DFT results

Q: What does r2SCAN give for Be2Y2MnO7 (P-421m, No. 113)?
A: The total magnetic moment per atom is 0.25 Bohr magnetons per atom.

Q: What does PBE give for Y5Mn4Rh11B4 (P4/mmm, No. 123)?
A: The largest on-site spin moment is 2.780 μB.

Q: What does PBEsol give for NiAs-type MoN (P63/mmc) (-1% uniaxial strain along [1-100])?
A: The calculated band gap is 0.00 eV.
Experiment gives unstrained MoN (phase not stated) a band gap of 0 eV (a metal, no gap).

Q: What does PW91 give for pyrargyrite Ag3SbS3 (R3c)?
A: The electron effective mass is 0.44 m_e.

Task: estimate the PET-MAD-S 1.6 (machine-learned potential) result for Au2CuSn3 (P63/mmc).
Answer: V/N 21.5 A^3/atom

Q: What does PBE give for ordered Sn0.5Ge0.25Si0.25 (Pmm2, No. 25) (-0.5% [001] uniaxial strain)?
A: The V/N is 28.8 A^3/atom.

Q: What does PBEsol give for Sr2TiSnO6 (P4/mmm, No. 123)?
A: The formation energy from the elements is -2.75 eV atom⁻¹.

Q: What does RPBE give for iron distannide (P4/mmm, No. 123)?
A: The V/N is 21.3 A^3/atom.
When FeSn2 (I4/mcm) is measured, the volume is 18.92 Å³/atom (295 K, diffraction).

Q: What does PET-OMAD-S (machine-learned potential) give for Ba2ZnTeO6 (Fm-3m, No. 225) ((001)-plane biaxial strain: +2%, cell clamped out of plane)?
A: The strain energy per atom is 8.704 meV/atom and the average in-plane normal stress (+ tensile, − compressive) is 4.741 GPa.

Task: estimate the HSE06@PBE result for AsPN2Cl4 (Cm, No. 8) (+3% [010] uniaxial strain).
Answer: calculated smallest valence-to-conduction band gap at the same k-point 4.425 eV

Q: What does PBEsol give for TiTaSi2 (P-6m2, No. 187) (+2.4% [001] uniaxial strain)?
A: The unit cell dimension a is 2.947 Å, the c is 8.225 Å, the density is 7.781 g/cm^3, the nearest-neighbor distance averaged over all atoms is 2.646 Å, the min. Ti–1NN distance is 2.634 Å and the distance from Ti to its farthest first-shell neighbor is 2.947 Å.

Task: estimate the PBEsol result for ordered Sn0.25Si0.25Ge0.5 (P31m, No. 157) (-3% (0001) biaxial strain).
Answer: average DOS within approximately ±0.4 eV of the Fermi level 0.116 states/eV per atom, strain energy per atom 21.50 meV/atom and average in-plane normal stress (+ tensile, − compressive) -4.760 GPa